First-principles data

When Ta2CoAl4 (Cm) is calculated with r2SCAN, the energy of formation is -0.22 eV per atom. We ran HSE06+D3 on C5H5NO (P41212) (at 2 GPa) and found that its volume is 8.3 Å³ per atom. Experiment gives C5H5NO (P41212) at ambient pressure a volume of 8.82 Å³/atom (295 K, diffraction). When ScNbRuIn (P4mm) (ε_[100] = +0.8%, uniaxial) is calculated with PBEsol, the calculated band gap is 0.00 eV. We ran PET-OMAD-S (machine-learned potential) on Ba4Ge (I4/m) and found that its shear modulus (Hill average) is 6.96 GPa, its Young's modulus (Hill average) is 17.15 GPa, its elastic constant C11 is 14.45 GPa, its elastic constant C12 is 9.53 GPa, its elastic constant C13 is 4.06 GPa and its elastic constant C33 is 34.60 GPa. When Mg4SSe2Te (C2) is calculated with BLYP (remark: doubtful: it includes the strain energy of another functional's geometry), the energy of formation is -1.38 eV per atom. We ran PBEsol on HfPtIn5 (P4/mmm) and found that its energy of formation is -0.21 eV per atom. When MnNi6Cd (P-6m2) is calculated with PET-OMat-S (machine-learned potential), the lowest optical phonon at the zone centre (negative if imaginary) is 94.77 cm⁻¹. When Sc3Ag3Te2Se4 (C2/m) is calculated with HSE06, the volume is 23.5 Å³ per atom. When Mg2Sc2Co (I4/mmm) (at 4 GPa) is calculated with LAK, the density of states within about 0.2 eV of the Fermi level is 0.289 states/eV per atom, the spin polarisation near the Fermi level is 45.81 % and the largest spin moment on one atom is 1.620 μB. We ran SevenNet-0 (machine-learned potential) on beta-Al2TiO5 (Cmcm) (-1.2% biaxial strain in the (001) plane) and found that its energy relative to the unstrained cell is 3.412 meV/atom and its mean in-plane stress, positive in tension is -4.405 GPa. We ran r2SCAN+D3(BJ) on C8H24Cl2AgN4O8 (P-1) and found that its density of states within about 0.4 eV of the Fermi level is 0.060 states/eV per atom. We ran HSE06 on MgBi4O8 (P-1) and found that its calculated band gap is 1.93 eV. When cochromite (CoCr2O4) is calculated with PBEsol (remark: not the ground state), the largest spin moment on one atom is 2.829 μB. When SrMg2Pt4Si4 (I-42m) (at 5 GPa) is calculated with PBEsol, the calculated band gap is 0.00 eV. When CaLa2CoBi (Imma) (biaxially strained by -1% in the (001) plane) is calculated with r2SCAN, the lattice constant a is 7.454 Å, the lattice constant b is 10.15 Å, the lattice constant c is 7.661 Å, the density is 6.710 g/cm³, the mean distance to the nearest neighbour is 2.814 Å and the shortest distance from Bi to its first shell of neighbours is 3.686 Å. When Pb2MgSnTe4 (R3m) is calculated with PET-OMAD-S (machine-learned potential), the bulk modulus is 42 GPa. We ran PBEsol on HfZn7 (Fm-3m) and found that its density is 8.575 g/cm³, its mean distance to the nearest neighbour is 2.792 Å, its lattice constant a is 7.898 Å and its mean distance from the Hf site to its 12 nearest neighbours is 2.792 Å. We ran optB86b-vdW on AsTe2 (R-3m) (at the lattice parameters of AsSe2) and found that its density of states within about 0.2 eV of the Fermi level is 0.517 states/eV per atom. We ran HSEsol on Fe6Al2PN (C2/m) and found that its net moment is 1.67 μB per atom. When N-Nb2O5 (C2/m) (+1% biaxial strain in the (001) plane) is calculated with r2SCAN, the volume is 14.4 Å³ per atom. Experiment gives unstrained Nb2O5 (C2/c) a volume of 11.91 Å³/atom (diffraction). We ran PBEsol+DMFT on Fe3Ir (P63/mmc) and found that its largest lasting moment of a d shell in the paramagnet is 0.454 μB, its largest instantaneous moment of a d shell is 1.908 μB and its mass enhancement of the quasiparticles is 1.571. When scheelite HfGeO4 ((110) plane strained biaxially by +2.4%, remaining dimensions unchanged) is calculated with r2SCAN, the mean distance to the nearest neighbour is 1.847 Å, the shortest distance from Ge to its first shell of neighbours is 1.789 Å and the longest distance from Ge to its first shell of neighbours is 1.799 Å. We ran MACE-MPA-0 (machine-learned potential) on Zr3Pt4Sb2As2 (I-42m) (remark: without LO-TO splitting) and found that its top optical phonon is 211 cm⁻¹. When Rb2Pt3S4 (Fmmm) (-2% biaxial strain in the (001) plane) is calculated with PBEsol (remark: doubtful), the hole mass (harmonic mean over directions) is 1.739 m_e.